SCAN predicts that B2 IrAl has a heat of formation of -1.19 eV atom⁻¹. In the lab, IrAl (Pm-3m) shows a formation enthalpy of -185.5 kJ/mol (powder, direct synthesis calorimetry).
PBEsol gives HfVSe4 (space group P-3m1) (remark: doubtful: it includes the strain energy of another functional's geometry) a heat of formation of -0.95 eV atom⁻¹.
HSE06 predicts that MoPdNi2Ge2 (space group P4mm) (remark: doubtful: it includes the strain energy of another functional's geometry) has a heat of formation of -0.28 eV atom⁻¹.
SevenNet-l3i5 (machine-learned potential) gives RbCN (space group R3m) a heat of formation of -0.30 eV atom⁻¹. When RbCN (Fm-3m) is measured, the formation enthalpy is -117 kJ/mol (298.15 K).
LAK predicts that Ca3MgN (space group Pm-3m) (remark: doubtful: it includes the strain energy of another functional's geometry) has a heat of formation of -0.47 eV atom⁻¹.
PET-OMat-S (machine-learned potential) gives Sr4RhAu (space group P4/mmm) (periodic 1/1 multilayer) a heat of formation of -0.35 eV atom⁻¹.
LDA gives Sc4Ag2MgCu (space group Amm2) (periodic 1/1 multilayer) (remark: doubtful: it includes the strain energy of another functional's geometry) a heat of formation of -0.18 eV atom⁻¹.
SevenNet-l3i5 (machine-learned potential) predicts that Zn2VSe2S2 (space group P-4) (periodic 2/2 multilayer) has a heat of formation of -0.64 eV atom⁻¹.
r2SCAN predicts that Zr2SiGe (space group P2_1/c) (periodic 2/2 multilayer) has a heat of formation of -0.93 eV atom⁻¹.
SevenNet-0 (machine-learned potential) gives ScInN2 (space group P-4m2) (periodic 1/1 multilayer) a heat of formation of -0.83 eV atom⁻¹.
PBEsol gives Hf3Zr3PtPd (space group R3) (periodic 1/1 multilayer) a heat of formation of -0.44 eV atom⁻¹.
PET-OMAD-S (machine-learned potential) gives LiAuS (space group Cmcm) a heat of formation of -0.65 eV atom⁻¹.
PET-OMat-S (machine-learned potential) predicts that YLuNi4Sb2 (space group P-6m2) (1 + 1 superlattice) has a heat of formation of -0.59 eV atom⁻¹.
r2SCAN gives Co2AgAl (space group P4/mmm) (remark: doubtful: it relaxed to a cell whose proportions differ from the given one's by over 8%) a heat of formation of 0.05 eV atom⁻¹.
LDA gives Li2ReS3 (space group R-3c) (remark: doubtful: it includes the strain energy of another functional's geometry) a heat of formation of -0.89 eV atom⁻¹.
PBEsol gives TiNi2SiGe (space group P4/mmm) (2 + 2 superlattice) a heat of formation of -0.56 eV atom⁻¹.
r2SCAN-L predicts that B2 NiMn (remark: doubtful: it includes the strain energy of another functional's geometry) has a heat of formation of -0.15 eV atom⁻¹.
LDA predicts that an ultrathin sheet of Mg2Ga2S5 (remark: doubtful: it includes the strain energy of another functional's geometry) has a heat of formation of -1.12 eV atom⁻¹.
MS2 gives BGe2As (space group I-42d) (remark: doubtful: it includes the strain energy of another functional's geometry) a heat of formation of 0.05 eV atom⁻¹.
LDA gives CuBS2 (space group I-42d) a heat of formation of -0.52 eV atom⁻¹.
PBEsol predicts that Hf2Zr2FeCoNi2 (space group Amm2) (periodic 1/1 multilayer) has a heat of formation of -0.39 eV atom⁻¹.
r2SCAN predicts that YNi2In (space group Pmma) has a heat of formation of -0.47 eV atom⁻¹.
RPA@r2SCAN gives Ag2AlGaS4 (space group P3m1) (periodic 1/1 multilayer) a heat of formation of -0.77 eV atom⁻¹.
LDA predicts that anti-CdI2-type dititanium oxide (space group P-3m1) (remark: doubtful: it includes the strain energy of another functional's geometry) has a heat of formation of -2.11 eV atom⁻¹.